Computed values

crystal, symmetry, case, experiment, method, remark, calculated widest DOS gap near the Fermi level EF [eV], calculated energy gap between occupied and unoccupied states [eV]
SnPb2I6, P-3m1, "S(I) center (site 1 of 3), 1/24 substitution", -, PBE+D3(BJ), doubtful, 1.885, 0.000
tetragonal BiOBr, P4/nmm, -, band gap 2.87 eV, PBE0@PBE, -, 3.765, 3.765
VHfO4, Pmn21, "W(V) center, 1/4 substitution", -, r²SCAN, -, 0.860, 0.193
rhombohedral Al4C3, R-3m, "V(C)^{×} center (6-fold site), biaxial ε∥ = +1.5% on (0001), 49 atoms/cell", "undoped Al4C3 (R-3m): band gap 2.3 eV (single crystal, optical absorption)", WC, -, 0.544, 0.260